First-principles data

Calculations on a sheet of HfS2 with LDA yield an ionization potential of 6.46 eV.

Calculations on the (010) surface of GeSiO4 (space group Cmmm) (6.1 Å film) with PBE+D3(BJ) yield an ionization potential of 7.94 eV.

With AM05, we obtain for the (11-20) surface of ordered KCl0.6Br0.4 (space group R-3m) (6.8 Å slab) an ionization potential of 5.16 eV.

Calculations on the (001) surface of rock-salt CdS (space group Fm-3m) (5.4 Å film) with LAK yield an ionization potential of 5.63 eV. Experimentally, CdS (P63mc) has an ionisation energy of 7.26 eV (photoemission).